Simulation summary

Q: What does DFT-LDA give for a free-standing 2D crystal of Br2 Ni1 (No. 166) (layer count 3)?
A: The ionization potential (IP) is 5.97 eV.

Task: estimate the DFT (PBE) result for a (001)-oriented surface of Se2 Sn1 (No. 227) (11.1 Å thick).
Answer: ionization potential (IP) 5.65 eV

Task: estimate the HSE06 hybrid DFT result for a (0001) film of Al2O3 (about 9 Å thick, with In for the outermost Al).
Answer: ionization potential (IP) 5.53 eV

Q: What does r2SCAN meta-GGA give for a (110)-oriented surface of zinc-blende Si0.5Ge0.5 (No. 216) (4.0-Å-thick slab passivated with hydrogen)?
A: The ionization potential (IP) is 5.21 eV.

Q: What does DFT (PBEsol) give for a (11-20)-oriented surface of Cd1 Pb1 Se2 (No. 166) (4.2 Å thick)?
A: The ionization potential (IP) is 5.09 eV.

Task: estimate the DFT (PBE) result for a (001)-oriented surface of TiO2-II (4.9 Å thick).
Answer: ionization potential (IP) 6.99 eV
As measured, TiO2 (P42/mnm) has an ionisation energy of 7.57 eV (single crystal, (001) face, UPS work function plus XPS valence-band edge).

Q: What does DFT (PBE) give for a (11-20)-oriented surface of CuPt-ordered GaP0.5As0.5 (6.0 Å thick)?
A: The ionization potential (IP) is 5.20 eV.

Q: What does DFT (PBEsol) give for the (100) surface of SnSiO4 (Pmn21) (4.5 Å film) (remark: doubtful: the cell's symmetry or starting geometry may have kept it from a lower structure)?
A: The ionization potential (IP) is 6.81 eV.

Task: estimate the PBEsol+D3 result for a (111)-oriented surface of cubic diamond (C) (10.3-Å-thick slab passivated with hydrogen).
Answer: ionization potential (IP) 3.48 eV

Q: What does PBE0@PBE give for a (010)-oriented surface of Ag1 Se1 Tl1 (No. 62) (4.6 Å thick)?
A: The ionization potential (IP) is 4.89 eV.

Task: estimate the DFT-LDA result for a free-standing 2D crystal of Ge1 Sb2 Te4 (No. 160) (thickness 1 layer) (remark: doubtful).
Answer: ionization potential (IP) 5.29 eV

Task: estimate the r2SCAN meta-GGA result for the (111) surface of Ba2Si (Fm-3m) (13.9 Å film).
Answer: ionization potential (IP) 1.97 eV